compound  symmetry  system  lab value  method  remark  volume [Å3/atom]
AlW$_6$SiC$_4$  P$\bar{6}$m2, no. 187  -  -  GGA-PBEsol  -  12.1
4H-SiC  -  initial space group P63mc, form 2  SiC (R3m): volume = 10.36 Å³/atom (diffraction)  PET-OMAD-S (machine-learned potential)  -  10.4
MoHfNa$_2$O$_6$  R3, no. 146  -  -  GGA-PBEsol  -  11.9
HfMo2  Fd-3m  -  volume = 17.97 Å³/atom (diffraction)  GGA-PBEsol  -  17.5
Li2SrTa2O7  I4/mmm  +3% uniaxial strain along [001]  unstrained Li2SrTa2O7 (I4/mmm): volume = 11.83 Å³/atom (diffraction)  PET-OMAD-S+D3(BJ) (machine-learned potential)  -  11.6
Hg$_4$Se$_3$Te  P3m1, no. 156  -  -  SevenNet-0+D3(BJ) (machine-learned potential)  -  31.0
Ga2AlN3  Cc  -2% biaxial strain in the (001) plane  -  PET-MAD-S 1.6 (machine-learned potential)  -  10.7
CsKClI  P4/mmm, no. 123  -  -  GGA-PBEsol  -  45.2
Ni$_3$Pt$_2$Co$_4$Fe$_5$  P4mm, no. 99  +1.5% [001] uniaxial strain  -  EAM (force field)  -  11.5
Pd2SiGe  P21  -  -  GGA-PBEsol  doubtful: it relaxed to a cell whose proportions differ from the given one's by over 8%  14.9
Ta$_3$SbS$_{10}$  P4mm, no. 99  -  -  GGA-PBE  -  38.7
Ag2CuAl  I-4m2  -  -  PET-MAD-S 1.6 (machine-learned potential)  -  15.1
cubic TiPbO$_3$  Pm$\bar{3}$m, no. 221  -  TiPbO3 (P4mm): volume = 12.62 Å³/atom (298 K, diffraction)  LDA  -  11.7
GaInO$_3$  Cm, no. 8  -  GaInO3 (P63/mmc): volume = 11.42 Å³/atom (diffraction)  r²SCAN  -  11.9
Li2ZrWO6  R3  -0.5% biaxial strain in the (0001) plane  -  MACE-MPA-0 (machine-learned potential)  -  11.2
In$_2$GaSb$_2$Bi  Imm2, no. 44  -3% [001] uniaxial strain  -  PET-OMat-S (machine-learned potential)  -  35.3
ScYO3  R-3  -  -  SevenNet-0 (machine-learned potential)  -  13.4
SiZr$_3$O$_8$  Pmm2, no. 25  -  -  SevenNet-l3i5 (machine-learned potential)  -  11.4
face-centered tetragonal In  -  at p = 1 GPa  In (I4/mmm) at ambient pressure: volume = 25.49 Å³/atom (diffraction)  PET-OMAD-S (machine-learned potential)  doubtful: it relaxed to a cell whose proportions differ from the given one's by over 8%  25.0
TiBi$_2$ZnO$_6$  P4mm, no. 99  -  -  SevenNet-0 (machine-learned potential)  -  14.1
AlGa$_3$As$_4$  P$\bar{4}$m2, no. 115  (001) plane strained biaxially by +1%  -  PET-OMat-S (machine-learned potential)  -  24.0
Sn$_6$LaCa  P4/mmm, no. 123  (110) plane strained biaxially by -1%  -  GGA-PBEsol  -  25.8
IrNiCu  P3m1  -  -  PET-OMat-S (machine-learned potential)  -  12.7
SnSi$_4$Ge$_5$  I$\bar{4}$m2, no. 119  -  -  GFN1-xTB (tight binding)  -  24.0
PtNi3Ge4  R3  -  -  PET-OMat-S (machine-learned potential)  -  14.1
Ag$_3$Cl$_2$Br  I4/mmm, no. 139  -  -  GGA-PBE  -  23.0
In$_2$B$_4$N$_3$P$_3$  Amm2, no. 38  at p = 4 GPa  -  PBE+D3(BJ)  -  13.7
VSiC$_2$  P3m1, no. 156  collinear AFM, moments changing sign from one (10$\bar{1}$0) plane to the next  -  GGA-PBE  -  11.1
InTlP$_2$  P4/mmm, no. 123  -  -  GGA-PBEsol  -  22.7
Cr3GaO  Pm-3m  -  -  r²SCAN  -  11.1
Sb2S2Te  I4/mmm  at 1 GPa  -  PBE+D3  -  25.5
AlNbHfY  Pmm2, no. 25  -  -  GGA-PBE  -  21.6